[GGA-PBEsol] AlGaSb2 in P3m1, 3 + 3 superlattice: volume = 28.9 Å³/atom
[GGA-PBE] tetragonal MoWO6 in P4mm, SL with (m, n) = (1, 1): volume = 14.5 Å³/atom
[PET-OMAD-S (machine-learned potential)] zinc-blende GaAs in F-43m: volume = 22.7 Å³/atom; vs observed: volume 22.59 Å³/atom (diffraction)
[PET-MAD-S 1.6 (machine-learned potential)] tetragonal BaCdAsF in P4/nmm: volume = 23.5 Å³/atom